formula	space group	system	experiment	method	remark	result
cubic SrSnO3	Pm-3m, No. 221	-	SrSnO3 (Pnma): optical gap 3.88 eV (298 K, direct allowed, undoped sample, UV-visible absorption)	DFT (PBEsol)	-	computed bandgap energy 1.43 eV
Cu1 In1 O1 Te1	Pmm2, No. 25	-	-	DFT (PBE)	-	DOS within ~0.2 eV of EF 0.341 states/eV per atom; average vF 3.938 10⁵ m/s
L21 MnCo2Ge	-	-	ordered moment 3.6 μB (L21, for Mn)	WC	-	DOS within ~0.2 eV of EF 0.315 states/eV per atom; average vF 5.121 10⁵ m/s; spin polarization around the Fermi energy 98.12 %; maximum site-projected spin moment 2.920 μB
Pb3SSe2	C2/m	+1.2% biaxial strain in the (001) plane	-	r2SCAN+rVV10	-	average volume per atom 28.3 A^3/atom
Mg1 O4 Sc2	R3m, No. 160	5 GPa	-	DFT (PBEsol)	-	computed smallest valence-to-conduction band gap at the same k-point 3.286 eV
ordered Sn0.625Si0.375	P3m1, No. 156	biaxially strained by -1.5% in the (0001) plane	-	GFN1-xTB (tight binding)	-	strain energy 3.233 meV per atom; direction-averaged in-plane stress σip (positive for tension) -1.112 GPa
ordered Sr1.5Ca1.5AuZn0.5Hg0.5	Amm2, No. 38	biaxially strained by -2.4% in the (001) plane	-	DFT-LDA	-	computed bandgap energy 0.00 eV
Cd1 Mg1 O3 Zn1	P3m1, No. 156	-	-	r2SCAN meta-GGA	-	enthalpy of formation -1.87 eV/atom
ordered WSe1.5Te0.5	P-3m1, No. 164	P-3m1 atomic arrangement with 5% mixed pairs	-	PET-OMat-S+D3(BJ) (machine-learned potential)	-	enthalpy of formation -0.41 eV/atom
Ag1 Mo7	C2/m, No. 12	-	-	PET-OMat-S (machine-learned potential)	-	enthalpy of formation 0.25 eV/atom
ordered Sc0.25Al0.75N	Pm-3m, No. 221	-	-	r2SCAN meta-GGA	-	average volume per atom 9.2 A^3/atom
FeAl	Pm-3m	+2% biaxial strain in the (110) plane, other dimensions held	unstrained FeAl (Pm-3m): ordered moment 0 μB (for Fe)	DFT (PBE)	-	DOS within ~0.2 eV of EF 1.127 states/eV per atom; average vF 3.017 10⁵ m/s; spin polarization around the Fermi energy -75.71 %; maximum site-projected spin moment 0.754 μB
δ-NbNi3	-	-	a = 4.25, b = 5.11, c = 4.54 Å (diffraction, on the paper's own axes)	r2SCAN meta-GGA	-	lattice parameter a 4.217 Å; b lattice parameter 5.063 Å; c 4.511 Å; mass per unit volume 9.277 g/cc; mean nearest-neighbour (NN) spacing 2.503 Å
monoclinic ZrO2	P21/c	+1% uniaxial strain along [001]	unstrained ZrO2 (P21/c): volume 11.70 Å³/atom (diffraction)	MACE-MPA-0 (machine-learned potential)	-	average volume per atom 12.4 A^3/atom
Eu3 Fe1 Zn5	R-3, No. 148	-	-	PBE+U	-	net magnetic moment μ 2.21 μ_B/atom
Al3 B1 P4	P-43m, No. 215	-	-	DFT-LDA	doubtful	direction-averaged optical dielectric constant 9.565
NbS2	P63/mmc	at 8 GPa	-	PBE+D3(BJ)	-	DOS within ~0.2 eV of EF 0.831 states/eV per atom
Al2PAs	R3m	-	-	DFT (PBE)	-	harmonic mean of the directional hole effective masses 0.306 m_e; G_Hill 43.27 GPa; Young's modulus (Voigt–Reuss–Hill average) 108.8 GPa; elastic constant C11 140.3 GPa; elastic constant C12 46.01 GPa
Rh3 Ru5	Im-3m, No. 229	in the Ru5Ni3 lattice	-	DFT (PBEsol)	-	mean nearest-neighbour (NN) spacing 2.530 Å; avg. NN distance at the Rh site (8 neighbors) 2.530 Å
cubic SrTiO3	Pm-3m, No. 221	-	formation enthalpy -1672.4 kJ/mol (298 K)	DFT (PBEsol)	-	enthalpy of formation -3.27 eV/atom
Zr3NbC4	Pm-3m	-	-	DFT (PBE)	-	average volume per atom 12.5 A^3/atom
Hg1 O3 Ti1	R-3c, No. 167	uniaxial strain ∥ [1-100]: +1%	-	DFT (PBEsol)	-	average lateral strain -0.346 %
ordered AgTa0.5Nb0.5O3	R3, No. 146	biaxially strained by +2% in the (11-20) plane	-	DFT (PBE)	-	c 14.26 Å; mass per unit volume 7.610 g/cc; mean nearest-neighbour (NN) spacing 2.017 Å; minimum first-shell coordination distance d_min of O 1.890 Å; largest O–ligand distance in the first coordination shell 2.227 Å; lattice strain Δd/d0 of the (11-20) planes -1.906 %
B20 RuSi	-	uniaxial strain ∥ [111]: -3%	-	vdW-DF-cx	-	strain energy 13.49 meV per atom; σ (uniaxial, tension positive) -11.15 GPa